Simulation summary

When NaCdSbS₃ (C2/c) is calculated with Boltzmann equation in r²SCAN, the off-diagonal share of the lattice thermal conductivity at 300 K from r2SCAN Boltzmann transport is 21.37 %, the highest-to-lowest directional ratio of lattice thermal conductivity κ_l at 300 K obtained by solving the BTE with r2SCAN force constants is 1.49, the lowest directional κ_L at 300 K (r2SCAN, phonon BTE) is 0.77 W/(m·K), the average frequency-normalised phonon linewidth at 300 K (Boltzmann transport, r2SCAN) is 4.64 % and the r2SCAN direction-averaged lattice thermal conductivity κ_L at 300 K is 0.965 W/(m·K).
We ran Boltzmann equation in r²SCAN on InGeO₃ (P3̄1m) and found that its off-diagonal share of the lattice thermal conductivity at 300 K from r2SCAN Boltzmann transport is 1.35 %, its highest-to-lowest directional ratio of lattice thermal conductivity κ_l at 300 K obtained by solving the BTE with r2SCAN force constants is 1.85, its κ_lat along the lowest-conductivity axis (T = 300 K, r²SCAN) is 12.7 W/(m·K), its average frequency-normalised phonon linewidth at 300 K (Boltzmann transport, r2SCAN) is 1.11 % and its r2SCAN BTE lattice thermal conductivity at 300 K, averaged over x, y and z is 19.90 W/(m·K).
We ran Boltzmann equation in r²SCAN on NiAsO3 (P1) and found that its off-diagonal share of the lattice thermal conductivity at 300 K from r2SCAN Boltzmann transport is 3.73 % and its average frequency-normalised phonon linewidth at 300 K (Boltzmann transport, r2SCAN) is 1.96 %.
We ran Boltzmann equation in r²SCAN on monoclinic Y₂MoO₆ and found that its off-diagonal share of the lattice thermal conductivity at 300 K from r2SCAN Boltzmann transport is 20.98 %, its maximum-to-minimum directional phonon thermal conductivity ratio at 300 K from the r²SCAN functional is 1.46, its κ_lat along the lowest-conductivity axis (T = 300 K, r²SCAN) is 2.54 W/(m·K), its r2SCAN average phonon linewidth-to-frequency ratio at 300 K is 2.4 % and its r2SCAN BTE lattice thermal conductivity at 300 K, averaged over x, y and z is 3.02 W/(m·K).
When K₄BeP₂ (potassium beryllium phosphide) (R3̄m) is calculated with Boltzmann equation in r²SCAN+rVV10, the off-diagonal share of the lattice thermal conductivity at 300 K from r2SCAN Boltzmann transport is 9.15 %, the highest-to-lowest directional ratio of lattice thermal conductivity κ_l at 300 K obtained by solving the BTE with r2SCAN force constants is 1.15, the lowest directional κ_L at 300 K (r2SCAN, phonon BTE) is 1.51 W/(m·K), the average frequency-normalised phonon linewidth at 300 K (Boltzmann transport, r2SCAN) is 3.98 % and the average lattice thermal conductivity at 300 K (r2SCAN+rVV10) is 1.67 W/(m·K).
When ZnSiAsP (I2₁2₁2₁) is calculated with Boltzmann equation in r²SCAN, the off-diagonal share of the lattice thermal conductivity at 300 K from r2SCAN Boltzmann transport is 0.39 %, the highest-to-lowest directional ratio of lattice thermal conductivity κ_l at 300 K obtained by solving the BTE with r2SCAN force constants is 1.12, the lowest directional κ_L at 300 K (r2SCAN, phonon BTE) is 18.49 W/(m·K), the average frequency-normalised phonon linewidth at 300 K (Boltzmann transport, r2SCAN) is 0.72 % and the r2SCAN BTE lattice thermal conductivity at 300 K, averaged over x, y and z is 19.91 W/(m·K).
When cubic barium stannate (Pm3̄m) is calculated with Boltzmann equation in r²SCAN, the off-diagonal share of the lattice thermal conductivity at 300 K from r2SCAN Boltzmann transport is 3.55 %, the highest-to-lowest directional ratio of lattice thermal conductivity κ_l at 300 K obtained by solving the BTE with r2SCAN force constants is 1.00, the lowest directional κ_L at 300 K (r2SCAN, phonon BTE) is 8.42 W/(m·K), the average frequency-normalised phonon linewidth at 300 K (Boltzmann transport, r2SCAN) is 2.28 % and the r2SCAN direction-averaged lattice thermal conductivity κ_L at 300 K is 8.42 W/(m·K). As measured, it has a thermal conductivity of 13.2 W/(m K) (single crystal, 300 K, 3-omega).
We ran Boltzmann equation in r²SCAN on vanadium dioxide(B) and found that its off-diagonal share of the lattice thermal conductivity at 300 K from r2SCAN Boltzmann transport is 6.12 % and its average frequency-normalised phonon linewidth at 300 K (Boltzmann transport, r2SCAN) is 2.19 %.
We ran Boltzmann equation in r²SCAN on DyAgO₂ (dysprosium silver oxide) (R3̄m) and found that its off-diagonal share of the lattice thermal conductivity at 300 K from r2SCAN Boltzmann transport is 0.83 %, its maximum-to-minimum directional phonon thermal conductivity ratio at 300 K from the r²SCAN functional is 1.15, its κ_lat along the lowest-conductivity axis (T = 300 K, r²SCAN) is 11.39 W/(m·K), its r2SCAN average phonon linewidth-to-frequency ratio at 300 K is 2.0 % and its r2SCAN BTE lattice thermal conductivity at 300 K, averaged over x, y and z is 11.95 W/(m·K).
When orthorhombic arsenic pentoxide is calculated with Boltzmann equation in r²SCAN+rVV10, the off-diagonal share of the lattice thermal conductivity at 300 K from r2SCAN Boltzmann transport is 7.85 %, the highest-to-lowest directional ratio of lattice thermal conductivity κ_l at 300 K obtained by solving the BTE with r2SCAN force constants is 3.88, the lowest directional κ_L at 300 K (r2SCAN, phonon BTE) is 2.43 W/(m·K), the average frequency-normalised phonon broadening at 300 K from r2SCAN including dispersion interactions is 1.5 % and the average lattice thermal conductivity at 300 K (r2SCAN+rVV10) is 5.06 W/(m·K).
We ran Boltzmann equation in r²SCAN+rVV10 on magnesium germanium phosphide (MgGeP₂) (I4̄2d) and found that its off-diagonal share of the lattice thermal conductivity at 300 K from r2SCAN Boltzmann transport is 0.95 %, its highest-to-lowest directional ratio of lattice thermal conductivity κ_l at 300 K obtained by solving the BTE with r2SCAN force constants is 1.14, its lowest directional κ_L at 300 K (r2SCAN, phonon BTE) is 21.69 W/(m·K), its average frequency-normalised phonon linewidth at 300 K (Boltzmann transport, r2SCAN) is 0.70 % and its r2SCAN BTE lattice thermal conductivity at 300 K, averaged over x, y and z is 22.73 W/(m·K).
We ran Boltzmann equation in r²SCAN+rVV10 on NbI2Br2 (Immm) and found that its off-diagonal share of the lattice thermal conductivity at 300 K from r2SCAN Boltzmann transport is 5.56 %, its highest-to-lowest directional ratio of lattice thermal conductivity κ_l at 300 K obtained by solving the BTE with r2SCAN force constants is 5.43, its lowest directional κ_L at 300 K (r2SCAN, phonon BTE) is 0.48 W/(m·K), its average frequency-normalised phonon linewidth at 300 K (Boltzmann transport, r2SCAN) is 2.15 % and its r2SCAN BTE lattice thermal conductivity at 300 K, averaged over x, y and z is 1.25 W/(m·K).